crystal & space group & system & theory & calculated band gap E$_{g}$ [eV] & lab value \\
\hline
Cs$_{6}$PtSeI$_{2}$ & P4/nmm, tetragonal & - & r2SCAN+rVV10 & 1.80 & - \\
Li2HfTeO6 & R3 & - & HSE06 & 5.15 & band gap = 3.98 eV (powder) \\
YMg$_{2}$NiAl$_{2}$ intermetallic & Cmcm, orthorhombic & - & PBE & 0.00 & - \\
Ba3Lu2O6 & R-3c & start: r²SCAN & GW (G0W0@r2SCAN) & 5.41 & - \\
MnFe2S4 & I-42m & - & r2SCAN+rVV10 & 0.75 & - \\
scandium hafnium oxide Sc$_{4}$Hf$_{3}$O$_{12}$ & R3, rhombohedral & - & PBE & 4.23 & - \\
BaSr$_{2}$Ag$_{2}$ intermetallic & Cmmm, orthorhombic & - & r²SCAN & 0.00 & - \\
kieserite-type NiSeO$_{4}$·H$_{2}$O & - & - & r2SCAN+U+rVV10 & 3.89 & - \\
CsB$_{2}$F$_{7}$ & P$\bar{1}$, triclinic & - & r2SCAN0 & 11.51 & - \\
sodium bismuth tin sulfide NaBiSnS$_{4}$ & P2/c, monoclinic & - & r²SCAN & 1.31 & - \\
rubidium copper fluoride Rb$_{2}$CuF$_{4}$ & Cmce, orthorhombic & - & PBE & 1.04 & - \\
indium tin iodide InSnI$_{3}$ & Cmcm, orthorhombic & - & HSE06 & 2.10 & - \\